First-principles data

* β-Fe2O(PO4): r2SCAN+U V/N 11 Å³ per atom; vs observed: volume = 11.08 Å³/atom (293 K, diffraction)
* HfSbSiSe6 (space group P21/c), spin-restricted: r2SCAN+rVV10 V/N 26 Å³ per atom